DFT-r2SCAN run on AlP2 (Pa-3) finished: formation energy = -0.26 eV per atom
DFT-r2SCAN run on Tb2Sr3Si3O12 (Pnma, no. 62) finished: formation energy = -3.46 eV per atom
DFT-r2SCAN run on NbMnBa2O6 (I4/mmm, no. 139) (remark: the crystal is unstable) finished: energy to give off O2 = 6.68 eV per molecule
DFT-HSE06 run on Mg5Te3O12 (R3, no. 146) finished: theoretical least direct gap = 5.07 eV
PBEsol+DMFT at 600 K with a fixed double counting, paramagnetic run on MnTaB3 (Cmcm, no. 63), double counting: fixed, kelvin: 600 finished: paramagnet's gap by DMFT = 0.0 eV, lasting local moment by DMFT = 1.6 μB, instantaneous local moment by DMFT = 2.40 μB
DD-r²SCANH with spin-orbit coupling run on P2TeO4F6 (Fdd2, no. 43) finished: theoretical band gap = 9.18 eV
r²SCAN+rVV10 run on PdSe2 (C2/m, no. 12) finished: formation energy = -0.24 eV per atom
DFT-HSE06 run on CuCsF3 (C2/c, no. 15) finished: volume = 19.4 Å³ per atom
DFT-r2SCAN run on Cu2O5S (Fddd, no. 70) finished: largest atomic moment = 0.64 μB, magnetisation = 0.00 T, lead of parallel spins over the best other order = -17.9 meV per magnetic atom; vs observed: Cu2O5S (monoclinic dolerophanite, C2/m): ordered moment 0.86 μB (for Cu, 1.5 K, neutron powder diffraction); CuS0.5O2.5 (alloy, C2/m): saturation moment per atom 0.0575 μB (along b, 1.5 K, neutron diffraction)
r²SCAN+U+rVV10 run on ScFeSrO4 (P21/m, no. 11) finished: largest atomic moment = 3.99 μB, magnetisation = 0.00 T, lead of parallel spins over the best other order = -5.3 meV per magnetic atom
DFT-r2SCAN run on Ni3AsP2 (Cmc21, no. 36), non-spin-polarized finished: volume = 12.9 Å³ per atom
DFT-r2SCAN run on Ga10Co10Zr10H9 (P-4, no. 81) finished: formation energy = -0.44 eV per atom
DFT-r2SCAN run on YLiSF2 (Cmcm, no. 63) finished: density = 4.17 g/cm³, cohesive energy = 5.34 eV/atom
r²SCAN+rVV10 run on Mn3P2 (P42/mcm, no. 132) finished: formation energy = -0.52 eV per atom
r²SCAN+U run on CoKRbO3 (Aem2, no. 39) finished: theoretical least direct gap = 1.85 eV
r²SCAN+U run on VO (R-3m, no. 166) finished: largest atomic moment = 2.18 μB, magnetisation = 0.00 T, lead of parallel spins over the best other order = -399.2 meV per magnetic atom
DFT-r2SCAN run on GaNaK2H6 (Fm-3m, no. 225) finished: density = 2.25 g/cm³, energy above competing phases = 50 meV/atom, cohesive energy = 2.18 eV/atom
DFT-r2SCAN run on V8W5Os7 (P4/mmm) finished: density = 15.69 g/cm³, cohesive energy = 6.91 eV/atom, states at Fermi level = 0.57 per eV per atom
DFT-PBE run on CrGeP2 (I-42d, no. 122) finished: volume = 20.2 Å³ per atom
r²SCAN+U run on MnO (Cmc21, no. 36) finished: density = 4.45 g/cm³, energy above competing phases = -100 meV/atom; vs observed: MnO (manganosite, Fm-3m): density 5.46 g/cm³
r²SCAN+U run on CaCo2O4 (Fd-3m) finished: magnetic moment = 0.00 μB per atom
DFT-r2SCAN run on Rh2MgU (Fm-3m, no. 225) finished: largest atomic moment = 1.98 μB, magnetisation = 0.37 T, size of the spin polarisation at Fermi level = 66 %, lead of parallel spins over the best other order = 70 meV per magnetic atom
r²SCAN+rVV10 run on Mo3CsTe3 (P63/m, no. 176) finished: formation energy = -0.61 eV per atom
optB86b-vdW run on SmOBr (P4/nmm) finished: density = 6.67 g/cm³, energy above competing phases = -130 meV/atom; vs observed: density 6.616 g/cm³
DFT-r2SCAN run on Th2GeO6 (Ccce) finished: magnetic moment = 0.00 μB per atom
r²SCAN with spin-orbit coupling run on GaInCdTe4 (I-4, no. 82) finished: share of the conduction edge's spins on one axis in r2SCAN = 50 %, overall share of the conduction edge's spins on one axis in r2SCAN = 50 %, valley splitting of the valence edge in r2SCAN = 0.000 meV
r²SCAN+rVV10 run on Tl3AsS3 (R3m) finished: bulk modulus = 26 GPa
DFT-PBE run on BaUAu4Si4 (P4/mmm) finished: largest atomic moment = 2.45 μB, magnetisation = 0.00 T, size of the spin polarisation at Fermi level = 0.0 %, lead of parallel spins over the best other order = -64 meV per magnetic atom
DFT-r2SCAN run on Zr2CaLiF11 (P1, no. 1) finished: density = 3.39 g/cm³, cohesive energy = 5.61 eV/atom
DFT-r2SCAN run on LaAsS (Pnma) finished: energy above competing phases = -95 meV/atom
r²SCAN+rVV10 run on AuCs3O2 (P42/mnm, no. 136) finished: bulk modulus = 32 GPa
DFT-HSE06 run on TeO2 (P21, no. 4) finished: magnetic moment = 0.00 μB per atom